PET-OMat-S (machine-learned potential) predicts that SrCd₆Zn₄ [P6̄m2, #187] has a formation enthalpy of -0.1 eV/atom. HISS predicts that a (101)-oriented surface of PdAuIn₄ [P4/mmm, #123] (t_film = 7.4 Å) has a D(E) averaged from about 0.2 eV below to about 0.2 eV above E_F of 0.327 states/eV per atom. PBEsol gives S substituting for O in BaLaO [P4/nmm] (1 in 8) (remark: doubtful: it relaxed to a cell whose proportions differ from the given one's by over 8%) a substitution energy of 3.5 eV. HSE06 predicts that Na2Sb2SeS3 [Pm] has a formation enthalpy of -0.7 eV/atom. r2SCAN predicts that a Lu atom occupying a La lattice site (next to 1 Sn and 5 Te) in La₅SnTe₄ [I4/m, #87] (1 in every 15 substituted) has a D(E) averaged from about 0.4 eV below to about 0.4 eV above E_F of 0.544 states/eV per atom. r²SCAN+SOC predicts that a neutral Pt vacancy in Pt3In [P63/mmc] (24-atom cell, In-rich) (remark: doubtful: it includes the strain energy of another functional's geometry) has a formation energy of 0.3 eV. PBEsol gives a neutral Ru-on-Al antisite defect (next to 6 Al, 2 Cu and 6 Ru) in NbRu₄CuAl₄ [Amm2, #38] (calculated in a cell of 40 atoms) a D(E) averaged from about 0.4 eV below to about 0.4 eV above E_F of 0.391 states/eV per atom. PBEsol gives Au₂Cu₂AlIn₃Te₈ [C2, #5] a formation enthalpy of -0.2 eV/atom. r2SCAN predicts that a neutral Y-on-Ir antisite defect in MgYIr₄ [F4̄3m, #216] (calculated in a cell of 24 atoms) has an average outward movement of the atoms coordinating the defect site of 0.090 angstrom and a largest displacement magnitude among host-lattice atoms of 0.169 angstrom. In experiments on CdSe0.8Te0.2 (alloy, P63mc), the band gap is 1.56 eV (film, optical absorption). r2SCAN gives the (100) surface of Cd5Se4Te [I-4] (14.6 Å film) a calculated band gap of 1.1 eV. r2SCAN predicts that the (11-20) surface of FeNi6 [R-3] (9.8 Å film) has a surface formation energy of 2.6 J m⁻². DD-PBE0 predicts that a Cu atom occupying a Hg lattice site in MgHgZn₂S₄ [I4̄2m, #121] (1 in every 4 substituted) has a calculated largest energy gap near the Fermi level of 2.061 eV, a calculated E_gap (HOMO-LUMO) of 0.000 eV and a maximum spin magnetic moment on a single atom of 0.352 μ_B.